First-principles data

Zn5SSe2Te2 (space group No. 44), -0.8% uniaxial strain along [100]; DFT (r2SCAN); lattice constant a 4.075 Å; lattice constant b 4.109 Å; lattice constant c 28.90 Å; density 5.299 g/cm³; mean distance to the nearest neighbour 2.473 Å; shortest distance from Te to its first shell of neighbours 2.600 Å
LaNd (space group No. 166); DFT (PBE); magnetic moment 2.1 μB/atom
GaAl6NAs6 (space group Imm2); PBE+D3 (remark: doubtful: it includes the strain energy of another functional's geometry); formation energy -0.4 eV/atom
α-cristobalite SiO2 (space group P41212); DFT (PBEsol); density 2.224 g/cm³; mean distance to the nearest neighbour 1.620 Å; lattice constant a 5.049 Å; lattice constant c 7.041 Å; shortest distance from Si to another atom 1.620 Å [measured: density 2.3 g/cm³ (cristobalite, listed as specific gravity), a = 4.97, c = 6.94 Å (low-cristobalite)]
Pb3La5 (space group No. 193); PET-OMAD-S (machine-learned potential) (remark: doubtful: it relaxed to a cell whose proportions differ from the given one's by over 8%); volume 33 Å³/atom
SnScSe2I (space group No. 119), +2% uniaxial strain along [001]; DFT (LDA); volume 32 Å³/atom
spinel magnesium indium oxide; DFT (PBE); bulk modulus 131 GPa
AlGa2BN4 (space group No. 6); MACE-MPA-0 (machine-learned potential); volume 10 Å³/atom
TaVAs2Br2, ultrathin sheet; DFT (LDA); density of states within about 0.2 eV of the Fermi level 1.079 states/eV per atom; largest spin moment on one atom 0.000 μB
Sc2AlLaO6 (space group No. 164); MACE-MPA-0 (machine-learned potential) (remark: without LO-TO splitting); highest zone-center phonon 626 cm-1
MgZn4O5 (space group P3m1), P3m1 order with 10% unlike pairs; MACE-MPA-0 (machine-learned potential); volume 12 Å³/atom
lithium osmate (space group No. 167), -1.5% biaxial strain in the (0001) plane; DFT (r2SCAN); strain normal to the (0001) plane 1.804 %
tin monoxide (space group No. 31), -2% uniaxial strain along [001]; PBE+D3(BJ); electron effective mass 0.31 m_e
Al4Se3S (space group No. 156), +0.8% biaxial strain in the (0001) plane; PET-MAD-S 1.6+D3(BJ) (machine-learned potential); energy relative to the unstrained cell 1.216 meV/atom; mean in-plane stress, positive in tension 0.996 GPa
C15 Laves phase Pd2Ba (space group No. 227), +0.8% biaxial strain in the (001) plane; RPBE; volume 23 Å³/atom
Ga4CdMgO8 (space group No. 216), -2% biaxial strain in the (001) plane; DFT (PBE) (remark: without LO-TO splitting); highest zone-center phonon 720 cm-1
Zn5S4Te (space group No. 119), -3% biaxial strain in the (001) plane; SevenNet-l3i5 (machine-learned potential); volume 21 Å³/atom
AgNaClBr (space group No. 160), +1.5% biaxial strain in the (0001) plane, other dimensions held; DFT (PBEsol) (remark: without LO-TO splitting); highest zone-center phonon 157 cm-1
GaAlP2 (space group No. 59); DFT (PBEsol); volume 16 Å³/atom
B11 TiAg (space group P4/nmm); PET-OMAD-S (machine-learned potential); volume 17 Å³/atom [measured: TiAg (P4/mmm): volume 17.17 Å³/atom (diffraction)]
SnTi3S8, ultrathin sheet, on the lattice of Zr3SnS8; HSEsol; ionization potential 7.1 eV
Nb2SiC (space group P4/mmm), -2% biaxial strain in the (001) plane; DFT (PBE); volume 14 Å³/atom
germanium phosphide, ultrathin sheet; DFT (LDA); ionization potential 5.8 eV
Ti4C3 (space group No. 160), +2% uniaxial strain along [0001]; GFN1-xTB (tight binding); energy relative to the unstrained cell 4.127 meV/atom; uniaxial stress, positive in tension 5.842 GPa
Co3Cu5 (space group No. 187); MEAM (force field); volume 13 Å³/atom
VTi4CN4 (space group No. 160), +0.75% biaxial strain in the (0001) plane; DFT (PBE); density of states within about 0.2 eV of the Fermi level 0.478 states/eV per atom; energy relative to the unstrained cell 1.777 meV/atom; mean in-plane stress, positive in tension 4.082 GPa
Ag3Zn3SnGe (space group Pm); MACE-MPA-0 (machine-learned potential); lowest optical phonon at the zone centre (negative if imaginary) 35.03 cm⁻¹
ZrSiS4 (space group R-3m); AM05; calculated band gap 0.0 eV
Sn2CSi5 (space group No. 6); PET-OMat-S (machine-learned potential); shear modulus (Hill average) 42.80 GPa; Young's modulus (Hill average) 108.7 GPa
RuPtNiAl3 (space group P4mm); MACE-MPA-0 (machine-learned potential); lowest optical phonon at the zone centre (negative if imaginary) 83.64 cm⁻¹
AlInSc2N4 (space group No. 123); DFT (PBEsol); bulk modulus 201 GPa
Al5CuAg4 (space group No. 187); EAM (force field) (remark: doubtful: it relaxed to a cell whose proportions differ from the given one's by over 8%); volume 16 Å³/atom